DFT results

CaCdSn2O6 (R3) | WC (remark: doubtful: it includes the strain energy of another functional's geometry) | formation energy: -1.92 eV/atom
FeB-type TiSi | DFT (LDA) | lattice constant a: 6.410 Å | lattice constant b: 3.596 Å | lattice constant c: 4.932 Å | density: 4.438 g/cm³ | mean distance to the nearest neighbour: 2.452 Å | shortest distance from Ti to another atom: 2.525 Å; vs observed: a = 6.55, b = 3.64, c = 4.99 Å (published cell of synthetic TiSi, on the paper's own axes), density = 4.34 g/cm³ (FeB type)
cubic perovskite SrZrO3 | DFT-r2SCAN | calculated smallest direct gap: 4.238 eV
SnF2 (P41212), uniaxial strain ε = +1.6% along [100] | DFT-HSE06 | calculated band gap: 4.29 eV
wurtzite GaP, uniaxial strain ε = +2.4% along [11-20] | PW91 | hole mass (harmonic mean over directions): 0.257 m_e; vs observed: unstrained GaP (zincblende, F-43m): hole mass = 0.5 m_e (300 K)
Hf5TaN6 (P2/m) | vdW-DF-cx | volume: 11.4 Å³/atom
Ga2AlBAs4 (Cm) | B3LYP | calculated band gap: 1.82 eV
Au4NF (P-43m) | PW91 | volume: 19.3 Å³/atom
CrFeRh2 (I4/mmm) | DFT-r2SCAN (remark: doubtful: it includes the strain energy of another functional's geometry) | energy relative to the Pmmm order: 13.18 meV/atom
MoReTe4 (P-3m1) | PBE+D3(BJ) | formation energy: -0.04 eV/atom
CrBr2 (C2/m), under 6 GPa | r²SCAN+rVV10 (remark: not the ground state; without LO-TO splitting) | highest zone-center phonon frequency: 287 cm-1
Ti3NbSi8 (C222) | optB86b-vdW | volume: 14.2 Å³/atom